According to r²SCAN, with independent particles, Y4ZnGa3 [Pmm2, orthorhombic] has a film extinction coefficient at 365 nm of 1.71 and a film refractive index at 365 nm of 2.23.
According to r²SCAN with the coupling to phonons, ScAg5 [P-62m, hexagonal] has a γ (r2SCAN, with SOC correction if any) of 13.64 mJ/(mol K²).
At the Boltzmann equation in the hybrid HSE06+D3 level, Mg3Al2Se6 [R-3m, rhombohedral] (temperature: 300, grain: 1) (remark: relaxed again to a volume 8% smaller than its try's) shows a mean phonon thermal conductivity at 300 K from Boltzmann transport with the HSE06 hybrid functional of 6.00 W m⁻¹ K⁻¹, an average phonon linewidth-to-frequency ratio at 300 K from the Boltzmann transport equation with HSE06 of 1.68 %, a proportion of lattice thermal conductivity due to interband phonon tunnelling at 300 K (Boltzmann transport, HSE06) of 3.00 % and a direction-averaged κ_L for 1 nm grains at 300 K from the HSE06 phonon BTE of 0.609 W m⁻¹ K⁻¹.
At the r²SCAN with spin-orbit coupling, by independent particles and with the shift to HSE06's gap, where absorption reaches 1 per μm level, BiAuO2 [P21/m, monoclinic] (gap: HSE06, wavelength: 633, thickness: 500) (remark: by direct transitions alone, 0.64 eV above the indirect gap) shows a photon energy at α = 1 × 10⁴ cm⁻¹ including spin-orbit coupling (SOC) of 2.23 eV.
At the r2SCAN level, MgHgSe2 [I-42d, tetragonal] (temperature: 300, grain: 20) shows a c-axis κ_lat at 300 K from first-principles Boltzmann transport (r²SCAN) of 0.78 W m⁻¹ K⁻¹.
At the PBE0 level, tantalum borate [I41/amd, tetragonal] shows a static dielectric constant ε_0 of 13.
As measured, Sb (R-3m) has a linear thermal expansion coefficient of 11 10⁻⁶/K (polycrystal, 298 K, CRC Handbook value). At the r²SCAN+rVV10 level, rhombohedral antimony [R-3m, rhombohedral] shows an α_V/3 at 300 K (r2SCAN, full QHA) of 13.4 10⁻⁶/K and a proportion of the positive part of the thermal expansion coefficient α at 300 K cancelled by phonons with Grüneisen parameter γ < 0, from r2SCAN with van der Waals corrections of 3 %.
At the r2SCAN level, Ruddlesden-Popper Sr3Fe2O6 (001) shows a surface energy γ of 0.7 J/m2.
At the HSE06 level, Nb2SbO6F [Imma, orthorhombic] shows a theoretical direct band gap of 3.36 eV.
Experiment gives YGe (Cmcm) a band gap of 0 eV (metallic, no gap). At the optB86b-vdW level, CrB-type YGe shows a theoretical electronic band gap of 0.0 eV.
According to r²SCAN+rVV10, Sr4Al6O13 [I-43m, cubic] has a shear modulus of 28 GPa and an E of 76 GPa.
At the strained cells' stresses (r²SCAN+rVV10) level, Ca2PbSnTe4 [R-3m, rhombohedral] (temperature: 900, bands: hse06, carriers: holes, doping: 19) shows a longitudinal elastic constant c_l (input to AMSET) of 78 GPa.
According to r2SCAN, YAuSi [P63/mmc, hexagonal] has a D_calc of 8.40 g/cc, a decomposition energy (negative if stable) of -28 meV/atom, a cohesive energy (E_coh) of 4.98 eV atom⁻¹ and an electronic density of states at the Fermi level N(E_F) of 0.44 per eV per atom.
At the r²SCAN+U level, CeVO4F [C2/m, monoclinic] shows a BTE-calculated LTC along the a axis at 300 K using r2SCAN+U of 1.67 W m⁻¹ K⁻¹, a b-axis κ_L at 300 K from the phonon BTE with r2SCAN+U of 1.23 W m⁻¹ K⁻¹, a c-axis lattice thermal conductivity at 300 K from the Boltzmann transport equation with r2SCAN+U of 1.79 W m⁻¹ K⁻¹, a lattice thermal conductivity along the most conductive direction at 300 K (BTE, r2SCAN+U) of 1.80 W m⁻¹ K⁻¹, a r2SCAN+U BTE phonon MFP at 50% thermal conductivity accumulation at 300 K of 3.0 nm and an orientation-averaged κ_ph at 300 K with all elements monoisotopic (Boltzmann transport, r2SCAN with a Hubbard U correction) of 1.57 W m⁻¹ K⁻¹.
At the r2SCAN level, La2Pt3P [Fmmm, orthorhombic] shows a theoretical electronic band gap of 0.0 eV.
Measurements on GaN (P63mc) find a refractive index of 2.4 (hexagonal). According to HSE06, on the structure from r²SCAN, of the electrons alone, at long wavelengths, gallium nitride has a birefringence at the HSE06 level of 0.032 and a n (HSE06) of 2.268.
At the r²SCAN+rVV10 level, CdI2-type silicon disulfide (0001) [P-3m1, trigonal] shows a surface energy γ of 0.1 J/m2.
According to r2SCAN, MgZn2N2 (010) [Ibca, orthorhombic] has a surface energy γ of 1.5 J/m2.
At the r²SCAN, from the elastic constants level, Sr2Sn3O8 [C2/m, monoclinic] shows a longitudinal elastic wave velocity of the polycrystalline aggregate of 5.59 km/s, a polycrystalline shear wave velocity v_s of 2.87 km/s and an elastic Debye temperature of 384 K.
According to r2SCAN, SrPtIn2 [Cmcm, orthorhombic] has a ΔE_f of -0.8 eV atom⁻¹.
As measured, LiCl (Fm-3m) has a band gap of 9.4 eV (rock salt, mostly low-temperature values). At the HSE06 level, rock-salt lithium chloride [Fm-3m, cubic] shows a theoretical electronic band gap of 7.8 eV.
According to r2SCAN, RbSeO2F [Pnma, orthorhombic] has a ΔE_f of -1.7 eV atom⁻¹.
According to LDA, BaIn2Bi [Cmcm, orthorhombic] has a shear modulus of 17 GPa and an E of 45 GPa.
According to r2SCAN, VFe6Ge (10-14) [R-3m, rhombohedral] has a work function of 4.1 eV.
According to r2SCAN, Heusler Co2HfAl has a ΔE_f of -0.6 eV atom⁻¹.
At the r2SCAN level, Fe2Si [P-3m1] shows a shear modulus of 149 GPa and an E of 371 GPa.
At the a model fitted to full electron-phonon transport (PBEsol, on bands fitted to HSE06's, with spin-orbit coupling) level, defect chalcopyrite CdAl2Te4 [I-4, tetragonal] shows a maximum p-type power factor (direction-averaged, from a model fitted to full matrix elements) of 6.3 μW/(cm K²).
According to r²SCAN with the gap of HSE06, with independent particles, calcium metaniobate [Pbcn, orthorhombic] has a film extinction coefficient at 532 nm of 0.00 and a film refractive index at 532 nm of 2.16.
According to HSE06, Al3BN4 [Pmn21] has a theoretical direct band gap of 6.04 eV.
According to r2SCAN, MgZn2S3 [Cc] has a bulk modulus of 71 GPa.
At the r2SCAN level, CsAu2Sn2 (100) [C2/m, monoclinic] shows a work function of 1.7 eV.
At the r²SCAN+rVV10 level, La2AuP2O [C2/m, monoclinic] shows a net magnetization of 0.0 μB per atom.